Formula, Symmetry, Case, Functional, Remark, Highest phonon wavenumber at q = 0 (without LO–TO splitting) [cm^-1], experimental value
ilmenite magnesium metastannate, -, -, GGA-PBEsol, without LO-TO splitting, 615, -
AgAlS2, P3m1, -, r²SCAN, without LO-TO splitting, 445, -
Na2CdSiSe2Te2, C2, on the lattice of Ag2CdSiSe2Te2, SevenNet-0+D3(BJ) (machine-learned potential), without LO-TO splitting, 453, -
Mo2Ru3Ni, P3m1, +1.5% shear strain between [11-20] and [1-100], PET-OMat-S (machine-learned potential), without LO-TO splitting, 245, -
TbRu2B2, No. 139, -, MACE-MPA-0 (machine-learned potential), without LO-TO splitting, 582, -
CdMgSSe, Pmm2, -, GGA-PBEsol, without LO-TO splitting, 332, -
ZnC4H4Se4, C2, -, MACE-MPA-0 (machine-learned potential), without LO-TO splitting, 2981, -
Mg3HgZn4S8, P3m1, -, PET-MAD-S 1.6 (machine-learned potential), without LO-TO splitting, 409, -
SnPtO4, No. 109, -, r²SCAN, without LO-TO splitting, 788, -
niobium(IV) sulfide, No. 166, ε_biax = -1.5% in the (0001) plane, GFN1-xTB (tight binding), without LO-TO splitting, 367, "unstrained NbS2 (3-layer polytype, R3m): highest zone-centre phonon 450 cm⁻¹ (Raman spectroscopy)"
Au2ZnGeTe4, No. 82, -, r²SCAN, without LO-TO splitting, 208, -
La2SbTe, No. 160, -, PET-MAD-S 1.6 (machine-learned potential), without LO-TO splitting, 138, -
Sn2Cd3S2Te3, No. 12, constrained to the Sn2Ge3S2Te3 lattice, PET-MAD-S 1.6 (machine-learned potential), without LO-TO splitting, 244, -
CuRh2Pt, No. 139, -, MACE-MPA-0 (machine-learned potential), without LO-TO splitting, 194, -
B2 FeV, -, ε_biax = -1% in the (001) plane, PET-OMat-S (machine-learned potential), without LO-TO splitting, 208, -
rock-salt GaN, Fm-3m, -, GGA-PBEsol, without LO-TO splitting, 242, GaN (F-43m): highest zone-centre phonon 552 cm⁻¹
BeZn4S4Te, No. 160, -, GGA-PBEsol, without LO-TO splitting, 586, -
SnHgSeTe, P-6m2, -, optB88-vdW, without LO-TO splitting, 136, -
K4GaI5, No. 79, constrained to the Rb4GaI5 lattice, r²SCAN, without LO-TO splitting, 102, -
LiIn3, No. 139, -, HSE, without LO-TO splitting, 230, -
Mg5ZnS2Te4, No. 156, ε_biax = -1.2% in the (0001) plane, GGA-PBEsol, without LO-TO splitting, 370, -
Al2PAs, P3m1, +2.4% biaxial strain in the (0001) plane, PET-OMAD-S (machine-learned potential), without LO-TO splitting, 399, -
SrLa2SnO6, No. 148, [11-20] axis strained uniaxially by -4.5%, GGA-PBEsol, without LO-TO splitting, 625, -
TaRhCoCu, F-43m, -, GGA-PBEsol, without LO-TO splitting, 228, -